First-principles data

* CsNaZnS2 [C2/c]: DFT-HSE06 formation energy per atom -1.16 eV/atom
* barium monoxide [#136]: DFT (LDA) calculated E_g^dir 1.686 eV; vs experiment: BaO (NaCl type, Fm-3m): smallest direct gap 3.98 eV (single crystal, 2 K, direct gap at X point)
* CaMgAu2In2 [P-3m1]: DFT-HSE06 atomic volume 22.7 Å³ per atom
* stibnite Sb2S3 [Pnma], -1% uniaxial strain along [001]: rVV10 atomic volume 25.4 Å³ per atom; vs experiment: unstrained Sb2S3 (Pnma): volume 24.25 Å³/atom (173 K, diffraction)
* FeRh2Hf [#123]: HSE12 (remark: not the ground state; doubtful: the cell isn't fully relaxed) net spin moment 0.99 μB/atom
* scheelite-type strontium molybdate [#88], (100)-plane biaxial strain: +1.5%: DFT-PBEsol calculated band gap E_g 3.70 eV
* NaBaAs [P4/nmm]: vdW-DF3-opt2 electron effective mass m* 0.29 m₀
* Mo4Ta [#87], +3.6% biaxial strain in (001), no Poisson relaxation: CHGNet 0.3.0 (machine-learned potential) (remark: without LO-TO splitting) highest optical phonon frequency at Γ 120 cm⁻¹
* PbCaSr2Te4 [#10], uniaxially strained by +1.5% along [001]: BEEF-vdW (remark: without LO-TO splitting) highest optical phonon frequency at Γ 164 cm⁻¹
* Al2NiCu2Zr3Mg [#38]: WC density of states within about 0.2 eV of the Fermi energy 0.685 states/eV per atom
* PoGa2S4 [#87], +3.6% biaxial strain in (001), no Poisson relaxation: RS-DDH calculated E_g^dir 2.897 eV
* Pb2GeSSe5 [#156]: rVV10 (remark: without LO-TO splitting) highest optical phonon frequency at Γ 179 cm⁻¹